First-principles data

Q: What does r²SCAN+SOC give for In3HfSc2 in No. 123?
A: The atomic volume is 22 Å³ per atom.

Task: estimate the MS2 result for Cu2ScLaO2Te2 in No. 99.
Answer: calculated energy gap 0.5 eV

Q: What does optB86b-vdW give for GaCuHf4C2 in No. 187?
A: The calculated energy gap is 0.0 eV.

Task: estimate the rVV10 result for V3S5Se in No. 8.
Answer: electronic DOS in a window of about ±0.2 eV centered on the Fermi energy 0.580 states/eV per atom, shear modulus (VRH average) 28.88 GPa, Young's modulus (Voigt–Reuss–Hill average) 72.44 GPa and νH 0.254

Task: estimate the r²SCAN+D3(BJ) result for H2P2ZrO6 in No. 147.
Answer: formation enthalpy -2.3 eV per atom

Task: estimate the HSEsol result for GeSnS2 in No. 12.
Answer: calculated energy gap 0.0 eV

Q: What does WC give for BiSbGeO5 in No. 8 (remark: doubtful: it includes the strain energy of another functional's geometry)?
A: The formation energy referenced to the Cmc21 phases of Bi2GeO5 and Sb2GeO5 is 3.691 meV atom⁻¹.

Task: estimate the DFT (PBEsol) result for Li2O in Fm-3m (+1.5% uniaxial strain along [001]).
Answer: atomic volume 8 Å³ per atom
Measurements on unstrained Li2O (Fm-3m) find a volume of 8.18 Å³/atom (diffraction).